Calculated properties

| crystal | space group | system | method | remark | result | expt. |
|---|---|---|---|---|---|---|
| GaAl$_{2}$P$_{2}$Sb | No. 44 | - | DFT (PBEsol) | - | lowest optical phonon at the zone centre (negative if imaginary) 67.06 cm⁻¹ | - |
| cubic RbMgF$_{3}$ | - | - | DFT (r2SCAN) | - | shear modulus (Hill average) 51.03 GPa; Young's modulus (Hill average) 126.0 GPa; elastic constant C11 138.7 GPa; elastic constant C12 49.26 GPa; elastic constant C44 55.74 GPa | - |
| PbSnZr$_{2}$O$_{6}$ | No. 123 | - | DFT (PBEsol) | - | energy of formation -2.47 eV per atom | - |
| SrZrO$_{3}$ | No. 63 | - | CHGNet 0.3.0 (machine-learned potential) | - | volume 14.4 Å³ per atom | SrZrO3 (Pnma): volume = 13.79 Å³/atom (diffraction) |
| TaCoW$_{2}$ | No. 216 | - | SevenNet-0 (machine-learned potential) | not the ground state | shear modulus (Hill average) 40.86 GPa; Young's modulus (Hill average) 117.0 GPa; elastic constant C11 319.1 GPa; elastic constant C12 266.5 GPa; elastic constant C44 54.93 GPa; Poisson's ratio (Hill average) 0.431 | - |
| fluorite-type SrCl2 | Fm-3m | +1.5% shear strain between [110] and [001] | DFT (r2SCAN) | - | calculated smallest direct gap 6.059 eV | unstrained SrCl2 (Fm-3m): band gap = 7.5 eV (Cl K and L2) |
| Zr$_{2}$V$_{2}$WRe | No. 12 | - | SevenNet-l3i5 (machine-learned potential) | - | volume 17.4 Å³ per atom | - |
| Pb$_{3}$C$_{2}$Ge | No. 156 | - | PET-OMat-S (machine-learned potential) | without LO-TO splitting | top optical phonon 437 cm⁻¹ | - |
| YIn$_{2}$GaN$_{4}$ | No. 25 | - | MACE-MPA-0 (machine-learned potential) | - | energy of formation -0.26 eV per atom | - |
| ZrPCl | P3m1 | +1.2% biaxial strain in the (0001) plane | PBE+D3(BJ) | without LO-TO splitting | top optical phonon 349 cm⁻¹ | - |
| Ca$_{4}$BiAs | No. 107 | P = 2 GPa | DFT (PBEsol) | - | lattice constant a 4.561 Å; lattice constant c 16.12 Å; density 4.400 g/cm³; mean distance to the nearest neighbour 3.032 Å; shortest distance from Ca to its first shell of neighbours 2.969 Å; longest distance from Ca to its first shell of neighbours 3.804 Å | - |
| TiMoN | No. 119 | +0.8% equibiaxial strain in (001) | DFT (LDA) | - | calculated band gap 0.00 eV | - |
| ScCu$_{2}$ | No. 191 | P = 3 GPa | DFT (PBEsol) | - | lowest optical phonon at the zone centre (negative if imaginary) 107.6 cm⁻¹ | - |
| SiGe | No. 53 | - | GW (G₀W₀@PBE) | - | calculated smallest direct gap 1.014 eV | - |
| AlBN$_{2}$ | No. 8 | - | DFT (PBE) | - | calculated band gap 2.98 eV | - |
| Mg$_{3}$Cd$_{2}$Zn$_{3}$O$_{8}$ | No. 156 | +1.5% strain applied along the [1-100] axis | DFT (PBE) | - | hole mass (harmonic mean over directions) 0.743 m_e; energy relative to the unstrained cell 0.903 meV/atom; uniaxial stress, positive in tension 1.538 GPa | - |